vdW-DF2 gives body-centered orthorhombic beryllium dihydride a unit cell dimension a of 4.302 Å, a cell length b of 9.325 Å and a c of 7.754 Å. Experimentally, it has a = 4.16, b = 9.082, c = 7.707 Å (diffraction, on the paper's own axes). HSE06+D3 predicts that EuMg2Sb2 (P-3m1) has a unit cell dimension a of 4.620 Å and a c of 7.568 Å. In the lab, it shows a = 4.686, c = 7.723 Å (trigonal CaAl2Si2-type, 300 K, powder XRD).